Simulation summary

crystal & space group & functional & volume per atom [Å³ per atom] & measured \\
\hline
monoclinic YScAl4N6 & Cm & PBE & 10 & - \\
cubic Ba6N2AsP & Fm-3m & r2SCAN & 31 & - \\
α-quartz GeO2 & - & PBE & 14 & volume = 13.53 Å³/atom (diffraction) \\
orthorhombic In2BN3 & Cmc2_1 & PBEsol & 11 & - \\